First-principles data

crystal & symmetry & system & theory & remark & result & experiment \\
\hline
pseudobrookite MgTi₂O₅ & - & (001) surface, 10.1 Å film & DFT-PBE & - & electron affinity (EA) 3.91 eV & - \\
Fe₈Co₄Ni₃Pd & Pmm2 & - & PET-OMat-S (machine-learned potential) & - & shear modulus (VRH average) 42.85 GPa; Young's modulus (Voigt–Reuss–Hill average) 117.3 GPa; highest phonon frequency at q = 0 for the cell used in the calculation 289.4 cm-1; Voigt-Reuss-Hill Poisson ratio ν_VRH 0.369; v_L (polycrystal) 4.898 km s⁻¹; transverse acoustic velocity v_T in polycrystalline form 2.232 km s⁻¹ & - \\
Al₃As₂Sb & P3m1 & - & DFT-HSE06 & - & computed largest energy gap near the Fermi level 1.363 eV; computed energy of the lowest unoccupied state relative to the highest occupied state 1.363 eV & - \\
IrNiSi₂ & Pmm2 & - & MACE-MPA-0 (machine-learned potential) & - & lowest ω_opt(Γ) (< 0 if imaginary) 108.5 cm-1 & - \\
HfTi₄N₅ & I4/m & neutral vacancy on the titanium sublattice (V_Ti), 30-atom cell, from the pure elements & MACE-MPA-0 (machine-learned potential) & - & defect formation enthalpy ΔH_f 2.99 eV & - \\
NbWS₂Se₂ & P-6m2 & - & optB88-vdW & - & near-Fermi-level density of states (DOS, window half-width ≈ 0.4 eV) 0.393 states/eV per atom & - \\
Ga₃PAsSb & P3m1 & (11-20) surface, 8.1 Å film & BLYP & - & ionization potential (IP) 4.47 eV & - \\
Si₆GeC₅ & Pm & - & DFT-PBE & - & average volume per atom 12.4 Å³/atom & - \\
rutile HfO₂ & - & (001) surface, 8.0 Å film & DFT (LDA) & - & electron affinity (EA) 2.39 eV & HfO2 (phase not stated): electron affinity = 2.7 eV \\
Ta₂Nb₃CN₄ & Cm & neutral interstitial hydrogen atom (Hᵢ), 30-atom cell, from the pure elements & MACE-MPA-0 (machine-learned potential) & - & defect formation enthalpy ΔH_f 0.49 eV & - \\
Y₂Nb₂N₄SeS & P-6m2 & - & HSEsol & - & computed energy of the lowest unoccupied state relative to the highest occupied state 0.087 eV & - \\
4H-SiC & P63mc & N substituting for C (site 1 of 2), under -1.5% of biaxial strain in the (0001) plane, 25% N & PBE+D3 & - & computed largest energy gap near the Fermi level 1.582 eV; computed energy of the lowest unoccupied state relative to the highest occupied state 0.000 eV & undoped SiC (4H, P63mc): band gap = 3.3 eV \\
Pb₅S₄Te & C2/m & - & DFT-HSE06 & - & computed direct band gap 1.054 eV & - \\
Hf₂SSe₃ & Pm & tellurium on the selenium site (Te_Se) (site 1 of 3), 1 in 12 & r2SCAN+D3(BJ) & - & energy of substitution 0.96 eV & - \\
Al₃BN₄ & Cmc2₁ & zinc on the aluminum site (Zn_Al) (site 2 of 2), 1 in 18 & DFT-r2SCAN & - & total magnetization of the cell 1 Bohr magnetons; highest spin moment of any atom 0.125 Bohr magnetons & - \\
MgCdZn₄O₆ & Cm & - & vdW-DF-cx & - & computed bandgap 0.88 eV & - \\
1T-TiSe₂ & P-3m1 & tantalum on the titanium site (Ta_Ti), under -3.6% of biaxial strain in the (0001) plane, 1 in 9 & DFT (LDA) & doubtful: it includes the strain energy of another functional's geometry & energy of substitution 0.92 eV & - \\
MgO & Fm-3m & (110) surface, 15.0 Å film & DFT-PBEsol & doubtful: it includes the strain energy of another functional's geometry & specific surface energy 2.31 J/m2 & MgO (Fm-3m): mean surface energy = 1.2 J/m² (approximate experimental value) \\
InAl₂As₃ & P3m1 & neutral vacancy on the arsenic sublattice (V_As) (next to 3 Al and 1 In), 54-atom cell & PBE0 & doubtful & total magnetization of the cell 1 Bohr magnetons & - \\
NbW3Se8 & Pm & - & rev-vdW-DF2 & - & E_f -0.53 eV/atom & - \\
cubic BaSnO₃ & - & - & DFT-PBEsol & - & lattice parameter a 4.128 Å & a = 4.13 Å (powder XRD) \\
Cu₂WP₂Cl₂ & - & neutral vacancy on the phosphorus sublattice (V_P) in a sheet, 28-atom cell & r2SCAN+rVV10 & doubtful & electron affinity (EA) 4.02 eV & - \\
TiV₃O₈ & C2/m & bismuth on the vanadium site (Bi_V) (site 2 of 2), 1 in 9 & DFT-PBEsol & - & near-Fermi-level density of states (DOS, window half-width ≈ 0.4 eV) 0.402 states/eV per atom; spin polarisation in the vicinity of the Fermi level 80.17 %; total magnetization of the cell 7 Bohr magnetons; highest spin moment of any atom 0.796 Bohr magnetons & - \\
MgZnSn₂O₆ & R3 & - & PBE+D3(BJ) & - & orientationally averaged effective hole mass (harmonic average) 2.043 mₑ & - \\
PdAg₃ & - & (100) slab, about 10 Å thick & DFT-r2SCAN & - & near-Fermi-level density of states (DOS, window half-width ≈ 0.2 eV) 0.272 states/eV per atom & - \\
AgCrSeTe & R3m & (11-20) surface, 7.5 Å film & PET-OMat-S (machine-learned potential) & - & specific surface energy 0.37 J/m2 & - \\
Cd₂Sn₃O₈ & C2/m & (100) surface, 10.6 Å film & DFT-r2SCAN & - & specific surface energy 0.63 J/m2 & - \\
PtNiGe₂ & Pmn2₁ & (100) surface, 5.5 Å film & PET-OMat-S (machine-learned potential) & - & specific surface energy 1.13 J/m2 & - \\
Mn₂Au₅ & C2/m & (100) surface, 13.5 Å film & DFT-PBEsol & - & specific surface energy 1.48 J/m2 & - \\
PbPSe₃ & P2₁/c & iodine on the selenium site (I_Se) (site 1 of 3), 1 in 24 & revTPSS & - & total magnetization of the cell 1 Bohr magnetons; highest spin moment of any atom 0.200 Bohr magnetons & - \\
zinc-blende SiGe & F-43m & - & DFT-PBEsol & doubtful: it includes the strain energy of another functional's geometry & E_f 0.02 eV/atom & - \\
HfCoNiSi2 & P4/nmm & (100) surface, 3.7 Å film & DFT-r2SCAN & - & near-Fermi-level density of states (DOS, window half-width ≈ 0.2 eV) 0.717 states/eV per atom & - \\